Calculated properties

We ran SG4 on a (1 1 0)-oriented surface of tetragonal Ag1 Al5 Co4 (P4/mmm, no. 123) (6.0 Å thick film) (remark: doubtful: it includes the strain energy of another functional's geometry) and found that its E_surf is 2.23 J m⁻².
When a (0001)-oriented surface of trigonal Pd1 Rh1 (P-3m1, no. 164) (8.9 Å thick film) is calculated with PET-OMat-S (machine-learned potential), the E_surf is 1.17 J m⁻².
When a Ni dopant on a Pd site (site 1 of 2) in tetragonal La8 Pd5 Pt1 (I-4, no. 82) (on 1 of 10 sublattice sites) is calculated with HSE06, the ΔE_sub is 1.36 eV.
We ran MACE-MPA-0 (machine-learned potential) on Ga substituting for Ir in Ca4IrO6 (R-3c) (1 in 4) and found that its ΔE_sub is -2.53 eV.
When rhombohedral Rh4 Sc1 Zn1 Zr2 (R-3m, no. 166) is calculated with r2SCAN, the cell length a is 4.510 Å, the c-axis length is 22.16 Å, the ρ is 8.987 g/cm^3, the nearest-neighbor distance averaged over all atoms is 2.726 Å and the minimum atomic pair distance r_min is 2.697 Å.
When the (10-10) surface of NbIrCo (P63/mmc) (10.9 Å film) is calculated with LDA, the electron work function is 3.62 eV.
When Hg substituting for Zn in Au2ZnAt4 (P-42m) (1 in 4) is calculated with PBEsol, the ΔE_sub is 0.49 eV.
When an In dopant on a Mg site in pyrite-type MgO2 (x_In = 6.25%) is calculated with r2SCAN, the calculated maximum bandgap in the neighbourhood of the Fermi energy is 2.293 eV and the calculated E_gap (HOMO-LUMO) is 2.293 eV. Experiment gives MgO2 (Pa-3) an optical gap of 4.41 eV (nanostructure, UV-Vis absorption).
We ran HSE06 on a neutral Br interstitial in Cs3RbBr4 (I4/mmm) (32-atom cell) and found that its calculated maximum bandgap in the neighbourhood of the Fermi energy is 2.836 eV, its calculated E_gap (HOMO-LUMO) is 1.387 eV, its total spin moment per cell is 1 Bohr magnetons and its highest spin magnetic moment among all atomic sites is 0.495 Bohr magnetons.
When an Al dopant on a Sn site in tetragonal Ga2 La2 Sn1 (P4/mbm, no. 127) (on 1 of 6 sublattice sites) is calculated with r2SCAN, the ΔE_sub is 0.63 eV.
When a neutral missing Ba atom (13-fold site) in orthorhombic Ba4 Ni1 (Fdd2, no. 43) (30-atom supercell, Ni-rich conditions) is calculated with PET-OMat-S (machine-learned potential), the energy of formation is 0.95 eV.
We ran r2SCAN+rVV10 on Br substituting for Cl (site 2 of 2) in SrTl2SnCl6 (R3) (1 in 18) (remark: doubtful: it relaxed to a cell whose proportions differ from the given one's by over 8%) and found that its ΔE_sub is 0.30 eV.
When a (11-20)-oriented surface of rhombohedral Ca1 Zn1 (R-3m, no. 166) (10.9 Å thick film) is calculated with HSE06, the calculated energy band gap is 0.00 eV.
We ran SOGGA on a neutral O interstitial in Ta8Zn (I4/mmm) (27-atom cell) and found that its density of states within about 0.4 eV of the Fermi energy is 0.856 states/eV per atom.
When Ag4Te3SeS2 (Cm) is calculated with PET-OMat-S (machine-learned potential), the transverse sound velocity v_t of the polycrystalline aggregate is 1.130 km/s and the elastic-constant Debye temperature T_D is 127.3 K.
When a neutral In vacancy (6-fold site) in In3Ga3S8 (Imm2) (28-atom cell, from the pure elements) is calculated with PBEsol, the energy of formation is 0.49 eV.
When a neutral missing C atom (next to 6 V) in rhombohedral C1 N1 Ti1 V1 (R3m, no. 160) (32-atom supercell, elemental reference states) is calculated with PBEsol, the energy of formation is -0.27 eV.
When a (1 1 0)-oriented surface of tetragonal Pd2 V1 Zn1 (P4/mmm, no. 123) (7.7 Å thick film) is calculated with LDA (remark: doubtful: it includes the strain energy of another functional's geometry), the E_surf is 2.41 J m⁻².
When a (11-20)-oriented surface of hexagonal ordered Hf0.5Ti0.5Pd2Al (P-6m2, no. 187) (6.3 Å thick film) is calculated with r2SCAN+D3(BJ), the calculated energy band gap is 0.00 eV.
We ran HSE06 on a S dopant on an O site (site 4 of 5) in orthorhombic K1 Nb3 O8 (Cmcm, no. 63) (x_S = 3.12%) and found that its calculated maximum bandgap in the neighbourhood of the Fermi energy is 3.078 eV and its calculated E_gap (HOMO-LUMO) is 3.078 eV. Measurements on K1 Nb3 O8 (Cmcm) find an optical gap of 3.7 eV (at an unstated temperature, on a powder).
When a (1 0 0)-oriented surface of tetragonal Ge1 Ni3 Se4 (I-42m, no. 121) (5.4 Å thick film) is calculated with PBEsol, the electron work function is 4.89 eV.
When neutral Hf on the Zr site (site 2 of 2) in monoclinic Hf1 Se8 Ta1 Zr2 (P2/m, no. 10) (24-atom supercell) is calculated with LDA, the density of states within about 0.4 eV of the Fermi energy is 0.329 states/eV per atom.
We ran r2SCAN on a neutral missing As atom (next to 1 Al and 3 Ga) in rhombohedral Al3 As7 Ga4 (R3, no. 146) (42-atom supercell) and found that its avg. 1NN radial relaxation around the defect (+ outward, − inward) is -0.206 Å and its largest atomic shift in the host crystal is 0.552 Å.
When a P dopant on an As site in tetragonal As1 Ba2 (I4/mmm, no. 139) (on 1 of 10 sublattice sites) is calculated with PET-OMAD-S (machine-learned potential), the ΔE_sub is 0.31 eV.